Simulation summary

We ran DFT (PBEsol) on TaFeIr2 in I-4m2 (remark: not the ground state) and found that its lowest optical phonon at the zone centre (negative if imaginary) is 121.8 cm⁻¹.
We ran HSE06 hybrid DFT on TaPdCu in P-6m2 and found that its volume is 14.7 Å³ per atom.
We ran r2SCAN meta-GGA on Mg2Y6Ga3Si in I4mm and found that its lowest optical phonon at the zone centre (negative if imaginary) is 74.08 cm⁻¹.
We ran SevenNet-l3i5 (machine-learned potential) on PtPb3SeTe3 in R3m (remark: doubtful: it relaxed to a cell whose proportions differ from the given one's by over 8%) and found that its energy of formation is -0.37 eV per atom.
In experiments on Mg2GeO4 (Fd-3m), the highest zone-centre phonon is 777 cm⁻¹ (powder, Raman). When Mg2GeO4 in Cmc2_1 is calculated with DFT (PBEsol) (remark: without LO-TO splitting), the top optical phonon is 732 cm⁻¹.
When Hf3BN in R3m is calculated with OFR2, the volume is 14.8 Å³ per atom.
When RbK3Na4S4 in I4mm is calculated with MACE-MPA-0 (machine-learned potential), the shear modulus (Hill average) is 13.84 GPa, the Young's modulus (Hill average) is 35.00 GPa, the highest zone-centre vibration of the computed cell is 226.4 cm⁻¹, the energy of mixing from KNaS and RbNaS in the P4/nmm structure is 2.738 meV/atom, the Poisson's ratio (Hill average) is 0.265 and the longitudinal speed of sound in a polycrystal is 4.470 km/s.
Measurements on unstrained Ga2Se2Te (I41md) find a volume of 28.26 Å³/atom (diffraction). When Ga2Se2Te in I41md (+4.5% biaxial strain in the (100) plane) is calculated with PET-OMat-S (machine-learned potential), the volume is 32.5 Å³ per atom.
When SrAl2O4 in P2_1/m is calculated with MS1 (remark: doubtful), the hole mass (harmonic mean over directions) is 1.056 m_e.
We ran vdW-DF2 on TiZn2Ga in P4/mmm (same cell size and shape as VZn2Ga) and found that its lowest optical phonon at the zone centre (negative if imaginary) is 130.0 cm⁻¹.
When MnRhPtAu in Pmmm is calculated with AM05, the net moment is 0.00 μB per atom.
When RbAuH2 in R-3m is calculated with DFT (PBEsol), the static permittivity is 5.4.